Compound  Space group  System  Functional  Remark  Result  experimental value
monoclinic Ta3MoAs4P4  Cm  neutral vacancy on the tantalum sublattice (next to 5 As, 3 P and 3 Ta), 36-atom supercell, referenced to the pure elements  PET-OMAD-S (machine-learned potential)  -  ΔEf 4.2 eV  -
LiUO3  R3c  (11-20) surface, 10.8 Å film  LDA+U  -  IP 6.3 eV  -
MgScAu2Si2  P-6m2  (11-20) surface, 4.2 Å film  PBEsol  -  work function Φ 4.4 eV  -
orthorhombic Ba5As2P  Ama2  -  r2SCAN  -  E_f -1.2 eV atom⁻¹  -
monoclinic Pd8BiP3  Cm  -  AM05  -  near-Fermi-level density of states (DOS, window half-width ≈ 0.4 eV) 0.362 states/eV per atom  -
monoclinic Cd4HgS4Te  Cm  -  r2SCAN+rVV10  -  electron band mass 0.10 mₑ  -
orthorhombic Zn2VO4  Imma  substitutional lithium impurity at the zinc site (4-fold site), substitution level 1/8  LDA+U  -  total spin moment per cell 3 Bohr magnetons; highest spin magnetic moment among all atomic sites 0.939 Bohr magnetons  -
cubic NbMoCr4  F-43m  substitutional tungsten impurity at the molybdenum site, substitution level 1/4  TPSS  doubtful: it includes the strain energy of another functional's geometry  energy of substitution -0.1 eV  -
tetragonal Y2CoPtC  P4/mmm  -  r2SCAN  -  lattice parameter along the a axis 4.954 Å; c lattice constant 3.566 Å  -
MgGaAlSeS2Te  P1  -  HSE06  -  Debye characteristic temperature from elastic data 270.7 K  -
monoclinic thallium(III) selenide  C2/c  (010) slab, d_slab = 12.6 Å  HSE06  -  E_vac − E_CBM 3.7 eV  -
triclinic Zn2Si2Bi3Sb  P1  -  LDA  -  calculated E_gap 0.0 eV  -
orthorhombic IrPdGe2  Pmn21  (010) slab, d_slab = 11.1 Å  r2SCAN  -  near-Fermi-level density of states (DOS, window half-width ≈ 0.2 eV) 0.426 states/eV per atom  -
delafossite PdCoO2  R-3m  Ru substituting for Pd, 1 in 7  HSE06  doubtful: differences from other cells or methods may come from unequal k-meshes, smearings or other settings  highest spin magnetic moment among all atomic sites 1.523 Bohr magnetons  -
tetragonal Fr2ZnF4  I4/mmm  substitutional sulfur impurity at the fluorine site (next to 1 Zn), substitution level 1/20  PBEsol  -  energy of substitution 5.2 eV  -
monoclinic Si4CSn2Ge  Cm  -  PBEsol  -  longitudinal sound velocity vl (polycrystalline) 5.169 km s⁻¹; aggregate shear-wave velocity VS 2.721 km s⁻¹; Debye characteristic temperature from elastic data 331.3 K  -
orthorhombic CoNiGeSi  Pmm2  (110) slab, d_slab = 4.4 Å  PBEsol  -  work function Φ 4.9 eV  -
tetragonal TiCoCu2  P4/mmm  -  r2SCAN  -  volume 12 Å³/atom  -
tetragonal Nb3Ge2  P4/mbm  -  MN12-L  -  near-Fermi-level density of states (DOS, window half-width ≈ 0.4 eV) 0.519 states/eV per atom  -
orthorhombic PtSiSb  Pbca  neutral platinum on the antimony site, 24-atom supercell, referenced to the pure elements  PET-MAD-S 1.6 (machine-learned potential)  -  ΔEf 1.0 eV  -
tetragonal USbTe  P4/nmm  -  HSE06  -  calculated E_gap 0.0 eV  band gap = 0 eV (a metal, no gap)
tetragonal BaPdP  I41md  -  LDA  -  near-Fermi-level density of states (DOS, window half-width ≈ 0.2 eV) 0.604 states/eV per atom  -
As2Te2S  C2/m  -  r2SCAN+D3(BJ)  -  mass density 5.554 g/cm³; mean nearest-neighbour (NN) spacing 2.604 Å; lattice parameter along the a axis 13.79 Å; lattice constant b 3.855 Å; c lattice constant 9.890 Å; angle β between the conventional lattice vectors a and c 95.94 deg  -
cubic Ti6Ga2C  Fm-3m  (111) slab, d_slab = 9.4 Å  r2SCAN  doubtful: it includes the strain energy of another functional's geometry  surface formation energy 1.8 J/m²  -